Calculated properties

GeSe, two-dimensional structure; DFT-LDA; E_vac − E_CBM 3.55 eV
anti-Ruddlesden–Popper Bi₂Ca₄O, uniaxial strain ε = +3% along [001]; LAK; energy relative to the unstrained structure 5.282 meV atom⁻¹; tension-positive uniaxial stress 1.832 GPa
ringwoodite (Mg₂O₄Si), uniaxial strain ε = -0.8% along [110]; rigid-ion Morse (force field); energy relative to the unstrained structure 0.506 meV atom⁻¹; tension-positive uniaxial stress -2.099 GPa
hexagonal RbTe₂Y [P6₃/mmc]; HSEsol; theoretical Eg 1.95 eV
trigonal GeSi₅ [P3m1]; r2SCAN meta-GGA; V/N 20.5 Å³ per atom
cubic CdCo₂Fe [Fm3̄m], at the lattice parameters of Co₂FeAl; SevenNet-0 (machine-learned potential); Voigt–Reuss–Hill shear modulus 44.69 GPa; E_Hill 128.6 GPa; C11 353.7 GPa; C12 348.1 GPa; C44 135.7 GPa; Poisson's ratio (Voigt–Reuss–Hill average) 0.439
orthorhombic Co₅FeMnPt [Pmmm], uniaxial strain ε = +1% along [010]; SCAN; N(E) within ~0.2 eV of EF 0.564 states/eV per atom; spin polarization around the Fermi energy -46.07 %; maximum local spin moment 3.636 μ_B
orthorhombic MgMoO₄ [Cmcm]; DFT (PBEsol) (remark: doubtful); effective mass of electrons 3.11 m0
cubic ordered Si₀.₆₂₅Ge₀.₃₇₅ [P4̄3m], at 1.5 GPa; r2SCAN meta-GGA (remark: without LO-TO splitting); highest-frequency Γ mode without LO–TO splitting 483 cm^-1
CdMg3Se2Te2 [Pm]; PET-OMAD-S (machine-learned potential); B0 41 GPa
NaH2P3O9 [P-1], on the lattice of NaH2As3O9; LAK; theoretical Eg 5.69 eV
orthorhombic Au₃Bi₂Ga₃ [Pmm2]; PET-OMAD-S (machine-learned potential); Voigt–Reuss–Hill shear modulus 11.46 GPa; E_Hill 32.58 GPa; Poisson's ratio (Voigt–Reuss–Hill average) 0.422; longitudinal acoustic velocity (polycrystalline average) 2.793 km/s; transverse sound velocity vt of the polycrystalline aggregate 1.028 km/s; Debye characteristic temperature from elastic data 121.6 K
simple cubic As; r2SCAN+rVV10; theoretical Eg 0.00 eV [measured: As (Cmce): band gap = 0.29 eV (quoted from a scanning tunnelling study)]
In2AlP2As [Imm2], -3% uniaxial strain along [010]; DFT (PBEsol); first-shell As bond distance (max.) 2.614 Å; average Poisson strain 0.813 %
bcc Ti; spline MEAM (force field); V/N 17.5 Å³ per atom [measured: volume = 17.68 Å³/atom (298 K, diffraction)]
rhombohedral ordered ZnS₀.₅Se₀.₅ [R3m], uniaxial strain ε = +2.4% along [0001]; DFT (PBEsol) (remark: without LO-TO splitting); highest-frequency Γ mode without LO–TO splitting 289 cm^-1